Q: What does r2SCAN+U+rVV10 give for triclinic WCl₃ in P1, triclinic?
A: The valence-band effective DOS at 300 K is 8.7e+19 cm^-3, the energy offset ΔE to the next same-spin valence band is 0.16 eV and the energy separation between the spin-up and spin-down valence-band maxima is 0.08 eV.

Task: estimate the r²SCAN result for Sr2Ca6Pd in Fm-3m.
Answer: average Sr Bader charge 0.76 e, average Ca Bader charge 0.30 e and average Pd Bader charge -3.31 e

Q: What does r²SCAN give for tetragonal Ti₃Cu₄ in I4/mmm, tetragonal?
A: The mean atomic volume is 13.7 Å^3/atom.
Measurements on it find a volume of 13.86 Å³/atom (diffraction).

Q: What does r²SCAN give for tetragonal NbW₂Mo₅ in I4/mmm, tetragonal?
A: The enthalpy of formation is -0.05 eV/atom.

Task: estimate the r²SCAN result for tetragonal V₃Mo₂Pd in P4/mmm, tetragonal.
Answer: maximum spin moment within an atomic sphere 0.91 Bohr magnetons

Task: estimate the r2SCAN+rVV10 result for tetragonal TeO₂F₂ in P4/mmm, tetragonal (remark: elastically unstable).
Answer: single-crystal elastic constant C11 371 GPa, single-crystal elastic constant C12 9.8 GPa, single-crystal elastic constant C13 0.9 GPa, single-crystal elastic constant C33 19.5 GPa, single-crystal elastic constant C44 -1.0 GPa and single-crystal elastic constant C66 54.3 GPa

Task: estimate the r2SCAN+rVV10 result for N2TeSe2 in C2/m.
Answer: single-crystal elastic constant C44 4.7 GPa, single-crystal elastic constant C55 1.5 GPa, single-crystal elastic constant C66 20.1 GPa, single-crystal elastic constant C15 1.0 GPa, single-crystal elastic constant C25 -1.2 GPa and single-crystal elastic constant C35 0.8 GPa

Task: estimate the r²SCAN result for KCuMnSe3 in P21/m.
Answer: enthalpy of formation -0.79 eV/atom

Task: estimate the r²SCAN result for rhombohedral Li₃CrH₆ in R3̄c, rhombohedral.
Answer: main component Vzz of the EFG tensor at Li -0.109 ×10²¹ V/m², EFG asymmetry (Li) 0.77, magnitude of the Li quadrupole coupling constant 0.106 MHz, highest pure quadrupole resonance frequency of lithium 0.058 MHz, main component Vzz of the EFG tensor at Cr 0.74 ×10²¹ V/m² and EFG asymmetry (Cr) 0.00

Task: estimate the r2SCAN+U result for rhombohedral NaUO₃ in R3c, rhombohedral.
Answer: U spin moment magnitude (with SOC) 0.86 Bohr magnetons

Task: estimate the r2SCAN+U result for triclinic V₉Sb₇O₃₂ in P1̄, triclinic.
Answer: net spin moment 0.00 μB/atom

Task: estimate the r²SCAN result for hexagonal Hf₆MnIn₂ in P6̄2m, hexagonal.
Answer: Hf 5d projected DOS at the Fermi level (states/eV per Hf atom) 0.70, Mn 3d projected DOS at the Fermi level (states/eV per Mn atom) 0.41, In 5s projected DOS at the Fermi level (states/eV per In atom) 0.014 and In 5p projected DOS at the Fermi level (states/eV per In atom) 0.21